| compound | symmetry | case | method | result | experiment |
|---|---|---|---|---|---|
| Ti2Nb2SiC3 | P63/mmc | (10-11) surface | DFT (r2SCAN) | surface energy per unit area 2.24 J m⁻² | - |
| Y16Al15SiO48 | P-1 | - | r2SCAN0 | ΔEf -3.64 eV per atom | - |
| Ag2GeTeO6 | R3 | - | hybrid DFT (HSE06) | total magnetic moment per atom 0.00 μB per atom | - |
| Y3RhGa3 | C2/m | - | DFT (r2SCAN) | bulk modulus B0 82 GPa | - |
| 6H-SiC | P63mc | - | HSE06 with spin-orbit coupling where it matters, at 300 K | electron density-of-states effective mass (HSE06) 1.81 m_0 | - |
| CdZnTe2 | P-4m2 | - | DFT (r2SCAN) | area fraction of {001} facets in the Wulff shape 1 % | - |
| SiAs4Se8 | P-1 | - | r2SCAN+rVV10 | mass density 4.38 g/cm3; energy above the lowest-energy combination of other phases 44 meV per atom; cohesive energy 3.15 eV per atom | - |
| Sr12HgCo5Si12O42 | P1 | pH: 7 | a Pourbaix diagram (r2SCAN+U, with tabulated energies of ions and oxides) | aqueous decomposition free energy ΔG_pbx at 1.23 V and pH 7 0.17 eV per atom; atomic fraction lost to dissolution or gas evolution at pH 7 and 1.23 V (excluding O and H) 83 %; volume ratio of oxygen-containing solid products to the parent phase at pH 7 and 1.23 V 0.1 | - |
| CrB-type NbB | Cmcm | - | DFT (r2SCAN) | V/N 11.4 A^3/atom | volume 11.39 Å³/atom (diffraction) |
| Th3Pd2Cu | P21/m | - | DFT (r2SCAN) | total magnetic moment per atom 0.00 μB per atom | - |
| Ba2PO3N | Pnma | - | DFT (r2SCAN) | total magnetic moment per atom 0.00 μB per atom | - |
| CaMgCu4 | F-43m | - | DFT (r2SCAN) | modulus of rigidity (G) 33 GPa; E 89 GPa | - |